Calculations on (111) cleavage with In replacing Si atoms at the fracture plane in Si [Fd-3m] (Γ_In = 1.95 nm⁻² (1 per 4 primitive 2D cells), cell charge q = 0, cleaved between atomic planes spaced by 2.36 Å) with r²SCAN (remark: on a k-mesh that may miss the band edges) yield a computed band gap (at a rigid opening of 2.2 Å) of 0.00 eV.
Calculations on CaF2 [Fm-3m] (C1 (fluorite) crystal structure) with r²SCAN (remark: on a k-mesh that may miss the band edges) yield a computed band gap of 8.04 eV. Experimentally, it has a band gap of 12.5 eV.
Calculations on cleavage along a (111) plane decorated with H interstitials in Ge [Fd-3m] (H in the uncleaved crystal, H areal density 14.31 nm⁻², i.e. 2 per 2D primitive cell, uncharged cell, interlayer spacing 2.46 Å at the cut) with r²SCAN (remark: the guests by themselves already part the crystal; on a k-mesh that may miss the band edges) yield a computed band gap (with any defect levels) of 0.57 eV.
Calculations on BaTiO3 [P4mm] (tetragonal perovskite structure, in shear on (010) along [100], other stresses relaxed) with r²SCAN (remark: in r2SCAN the structure is unstable, or nearly so, even before it's strained; on a k-mesh that may miss the band edges; past the peak, where the crystal may have given way) yield a computed band gap (at 23.2% shear strain) of 1.74 eV.
Calculations on a periodically ordered alloy containing 1 Y_Al per 6 Al lattice sites in AlN [P63mc] (hexagonal wurtzite, P31m-symmetric Al5YN6 cell with no net charge, shear deformation in the (10-10)[-12-10] system, otherwise stress-free) with r²SCAN (remark: on a coarse k-mesh that may miss the band edges) yield a band gap (from the highest filled to the lowest empty level, so zero if the guest adds carriers, at r2SCAN's highest stress) of 3.38 eV.
Calculations on InP [F-43m] (in biaxial tension in (100), equal strains in the plane, free along its normal) with HSE06 on r2SCAN geometries (remark: on a coarse k-mesh that may miss the band edges) yield a band gap (at r2SCAN's highest stress) of 0.00 eV.
Calculations on free-standing monolayer 2H-MoTe2 with G0W0 from r2SCAN yield a computed band gap of 1.67 eV.
With r²SCAN, we obtain for cleavage through a sheet of interstitial H in the (01-12) plane of Al2O3 [R-3c] (corundum-type structure, 8.2 H per nm² or 2 per primitive cell of the plane, neutral cell, cut between atomic planes 1.35 Å apart, with O outermost on both sides) (remark: on a k-mesh that may miss the band edges) a computed band gap (at a rigid opening of 0.25 Å) of 6.16 eV, a computed band gap (at a rigid opening of 0.39 Å) of 5.89 eV, a computed band gap (at a rigid opening of 0.45 Å) of 5.77 eV, a computed band gap (at a rigid opening of 0.65 Å) of 5.32 eV, a computed band gap (at a rigid opening of 0.9 Å) of 4.77 eV and a computed band gap (at a rigid opening of 1.4 Å) of 3.98 eV.
Calculations on HfO2 [P21/c] (monoclinic baddeleyite, a < b < c, β = 100°, under (001) biaxial tension with equal in-plane strains and zero out-of-plane normal stress) with r²SCAN (remark: on a k-mesh that may miss the band edges) yield a computed band gap (at 0% biaxial strain) of 4.55 eV, a computed band gap (at 0.8% biaxial strain) of 4.52 eV, a computed band gap (at 2% biaxial strain) of 4.48 eV, a computed band gap (at 4% biaxial strain) of 4.40 eV, a computed band gap (at 5% biaxial strain) of 4.37 eV and a computed band gap (at 5.5% biaxial strain) of 4.35 eV.
With r2SCAN+rVV10 + SOC, we obtain for free-standing monolayer SnS (puckered) a computed band gap of 1.79 eV.
Calculations on GaN [P63mc] (wurtzite, equibiaxial tensile strain in the (10-10) plane, out-of-plane stress relaxed) with r²SCAN (remark: past the first instability in r2SCAN; on a coarse k-mesh that may miss the band edges) yield a band gap (at r2SCAN's highest stress) of 0.08 eV.
With HSE06 on r2SCAN geometries, we obtain for LiTaO3 [R3c] (LiNbO3 structure, strained along the (11-20) normal, in-plane lattice vectors fixed) (remark: on a coarse k-mesh that may miss the band edges) a band gap (at r2SCAN's highest stress) of 5.14 eV.
With r²SCAN, we obtain for cleavage fracture on (110) planes in CdTe [F-43m] (cleavage across an interplanar gap of 2.32 Å, exposing Cd and Te atoms on each side) (remark: on a k-mesh that may miss the band edges) a computed band gap (at a rigid opening of 0.15 Å) of 1.13 eV, a computed band gap (at a rigid opening of 0.3 Å) of 1.10 eV, a computed band gap (at a rigid opening of 0.45 Å) of 1.07 eV, a computed band gap (at a rigid opening of 0.6 Å) of 1.05 eV, a computed band gap (at a rigid opening of 0.8 Å) of 1.02 eV and a computed band gap (at a rigid opening of 1.05 Å) of 1.00 eV.
With r²SCAN, we obtain for SiO2 [P3121] (alpha-quartz form, [0001] tensile test, cell otherwise relaxed) (remark: on a k-mesh that may miss the band edges) a computed band gap (at 0% tensile strain) of 6.62 eV, a computed band gap (at 1% tensile strain) of 6.59 eV, a computed band gap (at 2.5% tensile strain) of 6.55 eV, a computed band gap (at 5% tensile strain) of 6.43 eV, a computed band gap (at 7.5% tensile strain) of 6.26 eV and a computed band gap (at 10% tensile strain) of 6.00 eV.
Calculations on free-standing monolayer arsenene (buckled honeycomb) with HSE yield a computed band gap of 2.27 eV.
With RPBE on rescaled r2SCAN geometries, we obtain for a freestanding (112) thin film (t = 0.45 nm) of TaAs [I41md] (thickness: 4 atomic layers, surfaces: nonequivalent, top termination: Ta) a computed band gap of 0.11 eV.
Calculations on the Σ9 (114)[1-10] symmetric tilt grain boundary in rock-salt MgO with HSE (remark: from thin grains and few k-points, so it can be tenths of an eV off) yield a computed band gap of 4.34 eV, a highest occupied level relative to the bulk valence band maximum of 0.53 eV and a lowest empty level relative to the bulk conduction band minimum of -1.67 eV.
Calculations on free-standing monolayer WSe2 (2H) under 4% biaxial tension with HSE yield a computed band gap of 1.49 eV.
Calculations on AlAs [F-43m] ((111)[1-10] shear loading, all other σ_ij = 0) with HSE06 on r2SCAN geometries (remark: on a coarse k-mesh that may miss the band edges) yield a band gap (at r2SCAN's highest stress) of 0.00 eV.
With r²SCAN, we obtain for cleavage on the (11-20) plane of GeTe [R3m] (polar rhombohedral structure, cut between atomic planes 2.09 Å apart, with Ge and Te outermost on both sides) (remark: on a k-mesh that may miss the band edges) a computed band gap (at a rigid opening of 0.15 Å) of 0.60 eV, a computed band gap (at a rigid opening of 0.3 Å) of 0.57 eV, a computed band gap (at a rigid opening of 0.45 Å) of 0.54 eV, a computed band gap (at a rigid opening of 0.6 Å) of 0.51 eV, a computed band gap (at a rigid opening of 0.8 Å) of 0.49 eV and a computed band gap (at a rigid opening of 1.05 Å) of 0.49 eV.
Calculations on an isolated [110] nanowire with a diameter of 0.49 nm, made of RhAl [Pm-3m] (6 atoms per unit cell, composition Al3Rh3) with RPBE on rescaled r2SCAN geometries yield a computed band gap of 0.16 eV.
With HSE06 on r2SCAN geometries, we obtain for BN [F-43m] ((111)[-1-12] shear loading, all other σ_ij = 0) (remark: on a coarse k-mesh that may miss the band edges) a band gap (at r2SCAN's highest stress) of 3.28 eV.
With dielectric-dependent range-separated hybrid r2SCAN, we obtain for free-standing monolayer 1T-ZrS2 a computed band gap of 2.86 eV.
With HSE06 on r2SCAN geometries, we obtain for SrTiO3 [Pm-3m] (cubic perovskite structure, in tension along [111], other stresses relaxed) (remark: in r2SCAN the structure is unstable, or nearly so, even before it's strained; on a coarse k-mesh that may miss the band edges) a band gap (at r2SCAN's highest stress) of 0.43 eV.
With HSE06 on r2SCAN geometries, we obtain for SiC [P63mc] (polytype 4H, shear plane (11-22), shear direction [11-2-3], other σ_ij = 0) (remark: on a coarse k-mesh that may miss the band edges) a band gap (at r2SCAN's highest stress) of 0.00 eV.
Calculations on C [Fd-3m] (hydrostatic tensile loading) with HSE06 on r2SCAN geometries (remark: on a coarse k-mesh that may miss the band edges) yield a band gap (at r2SCAN's highest stress) of 4.11 eV.
With rev-vdW-DF2, we obtain for free-standing monolayer WS2 (2H) under 2% biaxial compression a computed band gap of 1.87 eV.
Calculations on an isolated [111] nanowire with a diameter of 0.62 nm, made of ZrN [Fm-3m] (20 atoms per unit cell, composition Zr10N10) with r²SCAN (remark: magnetic here, unlike the bulk, perhaps spuriously) yield a computed band gap of 0.13 eV. When undoped ZrN (NaCl type, Fm-3m) is measured, the band gap is 0 eV (a metal, no gap).
Calculations on GaAs [F-43m] ([110] compression with full transverse and shear relaxation) with HSE06 on r2SCAN geometries (remark: past the first instability in r2SCAN; on a coarse k-mesh that may miss the band edges) yield a band gap (at r2SCAN's highest stress) of 0.00 eV.
With r²SCAN, we obtain for ZnO [P63mc] (wurtzite, uniaxial tension along [0001], all other stress components relaxed) (remark: on a k-mesh that may miss the band edges) a computed band gap (at 12.5% tensile strain) of 0.73 eV, a computed band gap (at 15% tensile strain) of 0.57 eV, a computed band gap (at 16.6% tensile strain) of 0.50 eV, a computed band gap (at 17.5% tensile strain) of 0.49 eV, a computed band gap (at 18.1% tensile strain) of 0.50 eV and a computed band gap (at 18.8% tensile strain) of 0.62 eV.
Calculations on free-standing monolayer BiOCl with dielectric-dependent range-separated hybrid r2SCAN yield a computed band gap of 4.93 eV.
Calculations on an isolated [100] nanowire with a diameter of 0.47 nm, made of TiSi2 [Fddd] (a shortest and c longest, Ti2Si4 per period, 6 atoms in total) with r²SCAN (remark: partly reconstructed from the ideal cut; magnetic here, unlike the bulk, perhaps spuriously; another spin state competes) yield a computed band gap of 0.32 eV. Measurements on undoped TiSi2 (Fddd) find a band gap of 0 eV (a metal, no gap).